Calculated properties

Within hybrid DFT (HSE06), InGaB2N4 [Amm2, no. 38] is found to have a volume of 9 Å³/atom.
Within DFT (r2SCAN), Ni3PdSi8 [Pm-3m, no. 221] is found to have a density of 5.087 g/cm³, a mean distance to the nearest neighbour of 2.361 Å, a lattice constant a of 5.491 Å, a mean distance from Ni to its 8 nearest neighbours of 2.353 Å and a mean distance from Pd to its 8 nearest neighbours of 2.456 Å.
ZnN6 [P21/c] (+1.5% uniaxial strain along [010]) was studied in r²SCAN+D3(BJ), where its longest distance from Zn to its first shell of neighbours equals 2.033 Å and its mean transverse strain equals -0.469 %.
Within optB86b-vdW, Sc2TiZn [P4/mmm] is found to have a density of states within about 0.2 eV of the Fermi level of 1.106 states/eV per atom and a mean Fermi velocity of 1.977 10⁵ m/s.
Within r²SCAN0, InSbS4 [P2/m, no. 10] (-1% uniaxial strain parallel to [010]) is found to have a theoretical band gap of 2.0 eV.
Within MS-B86bl, BaPtZnIn [R3m, no. 160] (remark: doubtful: it includes the strain energy of another functional's geometry) is found to have a formation energy of -0.6 eV/atom.
RuPt3 [Pmmm, no. 47] was studied in rSCAN, where its theoretical band gap equals 0.0 eV.
Within PET-OMat-S (machine-learned potential), In3GaAs3Sb [Pm, no. 6] (+1.5% strain along [001], no Poisson relaxation) is found to have an energy relative to the unstrained cell of 1.799 meV/atom and a uniaxial stress, positive in tension of 1.270 GPa.
tin disulfide (SnS2) [Fd-3m, no. 227] (-2.4% uniaxial strain parallel to [001]) was studied in DFT-LDA, where its energy relative to the unstrained cell equals 2.168 meV/atom and its uniaxial stress, positive in tension equals -1.265 GPa.
Mg2Hf2AsP3 [Pm, no. 6] was studied in MACE-MPA-0 (machine-learned potential), where its volume equals 19 Å³/atom.
Ba4Pd2CuAuP4 [Imm2, no. 44] was studied in SOGGA, where its density of states within about 0.4 eV of the Fermi level equals 0.327 states/eV per atom.
Within hybrid DFT (HSE06), K3LuBrCl5 [P1] is found to have a theoretical band gap of 6.1 eV.
Ta2AsP [Pmc2_1, no. 26] was studied in DFT (r2SCAN), where its formation energy equals -0.7 eV/atom.
Within hybrid DFT (HSE06), MoTa2VC3 [R3m] is found to have a theoretical band gap of 0.0 eV.
Within optB88-vdW, inverse perovskite Ti3InN is found to have a volume of 15 Å³/atom.
Cu2ZnPbSe4 [I-4, no. 82] was studied in optB88-vdW, where its density of states within about 0.2 eV of the Fermi level equals 0.309 states/eV per atom.
Mg2SiGeP3Bi [P1, no. 1] was studied in DFT (PBEsol), where its bulk modulus equals 57 GPa.
Y3Co2Ga [P4/mmm, no. 123] was studied in hybrid DFT (HSE06), where its density of states within about 0.2 eV of the Fermi level equals 0.418 states/eV per atom, its shear modulus (Hill average) equals 52.36 GPa, its Young's modulus (Hill average) equals 125.0 GPa, its elastic constant C11 equals 134.5 GPa, its elastic constant C12 equals 29.12 GPa and its elastic constant C13 equals 38.11 GPa.
Within DFT (PBEsol), In4P2NSb [P3m1, no. 156] is found to have an elastic constant C33 of 123.9 GPa, an elastic constant C44 of 20.84 GPa, a Poisson's ratio (Hill average) of 0.343, a Vickers hardness (empirical estimate) of 3.386 GPa, a longitudinal speed of sound in a polycrystal of 4.119 km/s and a transverse speed of sound in a polycrystal of 2.016 km/s.
Within DFT (PBEsol), ruthenium aluminide (RuAl) [Cmme, no. 67] is found to have a volume of 14 Å³/atom. In experiments on RuAl (Pm-3m), the volume is 13.39 Å³/atom (diffraction).
Within rVV10, MoV2S6 [R-3, no. 148] (same cell size and shape as MoSn2S6) (remark: without LO-TO splitting) is found to have a highest zone-center phonon of 293 cm-1.
Within mBEEF, Be2Ge2P3Bi [C2, no. 5] is found to have a formation energy of -0.1 eV/atom.
Hg2Cd3S2Te3 [Imm2] was studied in PET-MAD-S 1.6 (machine-learned potential), where its volume equals 31 Å³/atom.
Within DFT (PBEsol), Hf3TiC4 [P4/mmm] is found to have a lowest optical phonon at the zone centre (negative if imaginary) of 111.6 cm⁻¹, a resistivity from phonons at 300 K (in the basal plane) of 20.18 μΩ cm, a resistivity from phonons at 300 K (along c) of 17.51 μΩ cm, an electron-phonon coupling constant λ of 0.212 and an electrons' mean free path at 300 K of 17.16 nm.